crystal  symmetry  system  theory  remark  result  experiment
Hf2 S4 Te2 Zr1  -  neutral Te-on-Hf antisite (Te_{Hf}) in a sheet, pure-element reservoirs, 36-atom supercell  PBEsol  -  formation energy 4.33 eV  -
CsRbLiInCl6  F-43m  -  MACE-MPA-0 (machine-learned potential)  doubtful: the cell and its end members may not have kept one structure  energy of mixing from Rb2LiInCl6 and Cs2LiInCl6 in the Fm-3m structure 0.523 meV/atom  -
Li3 P1 S2 Se2  Fmm2, no. 42  -  SevenNet-0+D3(BJ) (machine-learned potential)  -  transverse speed of sound in a polycrystal 1.449 km/s; elastic Debye temperature 179.3 K  -
dibismuth tritelluride (Bi2Te3)  R-3m, no. 166  atomically thin sheet, 3 monolayers  LDA  -  ionization energy 4.97 eV  Bi2Te3 (R-3m): ionisation energy = 5.3 eV (photoemission threshold)
InGaSb2  Pmn21  -  PBEsol  -  volume 31.4 Å³ per atom  -
Zn2BiSbN4  I-4m2  -  PBE+D3(BJ)  -  density of states within about 0.4 eV of the Fermi level 0.185 states/eV per atom  -
Mo1 N1 Ti1  P3m1, no. 156  -  PBEsol  -  density of states within about 0.4 eV of the Fermi level 0.422 states/eV per atom  -
Al1 N1 Ti2  P63/mmc, no. 194  N-site O (O_{N}), 1 out of 8  MACE-MPA-0 (machine-learned potential)  -  substitution energy -1.16 eV  -
Hf1 N2 Zr1(11-20) surface  P-6m2, no. 187  film thickness 9.4 Å  PBEsol  -  calculated band gap 0.00 eV  -
Mg3CdHg2Zn2Te8  C2  -  PBEsol+D3(BJ)  -  volume 30.9 Å³ per atom  -
N4 Nb3 V1  P-6m2, no. 187  -  SevenNet-l3i5 (machine-learned potential)  -  formation energy -0.98 eV per atom  -
Cd2 Cl6 Mg1  P-31m, no. 162  atomically thin sheet, 3 monolayers  PBE+D3(BJ)  doubtful  hole mass (harmonic mean over directions) 1.347 m_e  -
WSiC2  P63mc  -  PBE  -  formation energy 0.29 eV per atom  -
La1 O8 Si2 Ta1  I-4m2, no. 119  -  MACE-MPA-0+D3(BJ) (machine-learned potential)  -  volume 11.9 Å³ per atom  -
Ir1 Si1 Ta1  Pnma, no. 62  -  PBEsol  -  lattice constant a 6.369 Å; lattice constant b 3.781 Å; lattice constant c 7.261 Å  a = 6.381, b = 3.787, c = 7.268 Å (diffraction, on the paper's own axes)
hafnium disilicide (HfSi2)  Fddd, no. 70  -  PBE  -  lattice constant a 5.056 Å; lattice constant b 8.619 Å; lattice constant c 8.917 Å  -
Ga1 S1 Se1 Tl1  P3m1, no. 156  atomically thin sheet, 4 monolayers  PBE+D3(BJ)  -  calculated band gap 0.00 eV  -
copper diselenide (CuSe2)  Pnnm, no. 58  -  LDA  -  density of states within about 0.2 eV of the Fermi level 0.478 states/eV per atom  -
Co2 Si2 V1 W1  Pmc21, no. 26  -  PET-OMat-S (machine-learned potential)  -  volume 12.3 Å³ per atom  -
Bi1 Mn1 Sb1 Te4  R3m, no. 160  atomically thin sheet, 2 monolayers  LDA  -  largest spin moment on one atom 4.563 μB  -
As1 In3 P1 Sb1(100) surface  Imm2, no. 44  film thickness 11.1 Å  PBE  -  electron affinity 4.22 eV  -
indium monoarsenide (InAs)  -  (110)-oriented slab, approx. thickness 13 Å, P instead of the outermost As  r²SCAN+D3(BJ)-ATM  -  electron affinity 4.44 eV  -
ceric oxide (CeO2)  I41/amd, no. 141  (100) face, film thickness 8.5 Å  r2SCAN  -  ionization energy 5.59 eV  CeO2 (Fm-3m): ionisation energy = 7.6 eV (film, (100) face, photoelectron spectroscopy)
In1 N8 Sc7  Cmmm, no. 65  neutral N vacancy (V_{N}) (site 4 of 4), pure-element reservoirs, 32-atom supercell  SevenNet-0+D3(BJ) (machine-learned potential)  -  formation energy 4.09 eV  -
Pt2Si  P-62m  (10-10) surface, 22.5 Å film  PBEsol  -  mean distance to the nearest neighbour 2.403 Å; distance between the film's outermost nuclei 20.87 Å; shortest distance between two atoms 2.299 Å  -
Li2TaNbO6  R3  -  PET-OMAD-S (machine-learned potential)  -  energy of mixing from LiTaO3 and LiNbO3 in the R3c structure 2.144 meV/atom  -
Ge2 Si4 W3  C2/m, no. 12  -  LDA  -  lattice constant a 7.890 Å; lattice constant b 4.556 Å; lattice constant c 7.892 Å; density 10.94 g/cm³; mean distance to the nearest neighbour 2.589 Å; β of the conventional cell 120.0 °  -
Co1 Cu1 Nb1  Imma, no. 74  -  MACE-MPA-0 (machine-learned potential)  -  shear modulus (Hill average) 72.91 GPa; Young's modulus (Hill average) 195.7 GPa; Poisson's ratio (Hill average) 0.342  -
Ga1 In5 Sb6  Cm, no. 8  -  PBEsol  -  formation energy -0.07 eV per atom  -
zircon-type yttrium vanadate  -  vanadium-site Ti (Ti_{V}), 1 out of 6  r2SCAN  -  net spin moment of the cell 1 μB; largest spin moment on one atom 0.174 μB  -
Pb1 Se2 Sn1(11-20) surface  R-3m, no. 166  film thickness 8.7 Å  optB88-vdW  -  surface energy 0.38 J/m²  -
Ba2 O12 Pb1 Sn1 Ti4  Amm2, no. 38  -  PBE  -  energy of mixing from BaPbTi2O6 and BaSnTi2O6 in the I4mm structure -2.451 meV/atom  -